Formula, Symmetry, System, Theory, Remark, Result, experiment
SnZn4Se5, Imm2, -0.5% biaxial strain in the (001) plane, HSE06 hybrid DFT, -, computed smallest direct gap 1.712 eV, -
KBrI2, P63/mmc, -, DFT-LDA, -, static permittivity 7.1, -
Ga2B4As3Sb3, "P3m1, no. 156", "(0001) biaxial strain, ε∥ = +2%, ε⊥ = 0", PET-OMat-S (machine-learned potential), without LO-TO splitting, top optical phonon 622 cm⁻¹, -
YLu3Zr2P6, Amm2, -0.75% biaxial strain in the (010) plane, r2SCAN meta-GGA, -, volume 20.0 Å³ per atom, -
CrSi2-type TaGe2, -, 5 GPa, HSE06 hybrid DFT, -, volume 15.5 Å³ per atom, TaGe2 (P6222) at ambient pressure: volume = 15.79 Å³/atom (diffraction)
ZnTl2SiP4, "I-42m, no. 121", -, r²SCAN+SOC, -, volume 22.7 Å³ per atom, -
Zr3W, "Pm-3n, no. 223", -, BLYP, -, density of states within about 0.2 eV of the Fermi level 1.708 states/eV per atom, -
orthorhombic Cu2GeSe3, -, -, mBEEF, -, density of states within about 0.2 eV of the Fermi level 0.120 states/eV per atom, -
TiTaCr4, "F-43m, no. 216", -, HSE06 hybrid DFT, -, lowest optical phonon at the zone centre (negative if imaginary) 185.1 cm⁻¹, -
Ag2Al2STeSe2, "C2, no. 5", -1% isotropic strain within the (001) plane, DFT (PBEsol), without LO-TO splitting, top optical phonon 412 cm⁻¹, -
KAsF4, C2, -0.75% biaxial strain in the (001) plane, r²SCAN+D3(BJ)-ATM, -, "energy relative to the unstrained cell 0.196 meV/atom; mean in-plane stress, positive in tension -0.265 GPa", -
HfMnAuRh, "F-43m, no. 216", constrained to the HfMnRuRh lattice, PBEsol+DMFT, -, largest lasting moment of a d shell in the paramagnet 3.708 μB; largest instantaneous moment of a d shell 3.826 μB, -
Ti2Ir2BiSb, "P-4m2, no. 115", -, r2SCAN meta-GGA, -, hole mass (harmonic mean over directions) 0.474 m_e, -
BiTaO4, "Cmc21, no. 36", -, r²SCAN+D3(BJ)-ATM, -, mean electronic relative permittivity 5.493; long-wavelength refractive index (mean over directions) 2.344, -
CaInSe2, P4/mmm, -, r2SCAN meta-GGA, -, energy of formation -1.42 eV per atom, -
rocksalt CdO, -, "-2.4% strain along the [001] axis, no transverse cell relaxation", PET-OMat-S (machine-learned potential), -, lowest optical phonon at the zone centre (negative if imaginary) 229.2 cm⁻¹, -
Cs2MoCl5, "P4/mmm, no. 123", -, DFT (PBEsol), not the ground state; doubtful: two programs disagree under PBEsol, largest spin moment on one atom 2.108 μB, -
Y6SnGeC2, Fm-3m, -, HSE06 hybrid DFT, -, computed band gap 0.00 eV, -
Ag3H2F, "Immm, no. 71", 1.5 GPa, MACE-MPA-0 (machine-learned potential), -, volume 12.5 Å³ per atom, -
Ti2WNi, Fm-3m, -, EAM (force field), -, shear modulus (Hill average) 47.14 GPa; Young's modulus (Hill average) 128.5 GPa; elastic constant C11 181.5 GPa; elastic constant C12 143.9 GPa; elastic constant C44 85.76 GPa; Poisson's ratio (Hill average) 0.363, -
Cd3Mn2SeTe4, "I-4m2, no. 119", -, LDA+U+SOC, not the ground state, net moment 1.00 μB per atom, -
Ga2GeS, I-42d, -, vdW-DF2, -, volume 25.9 Å³ per atom, -
MoPt5, "P-62m, no. 189", -, DFT (PBEsol), -, volume 15.0 Å³ per atom, -
ordered Zn0.5Cd0.5N6, "P1, no. 1", -, r2SCAN meta-GGA, -, volume 15.1 Å³ per atom, -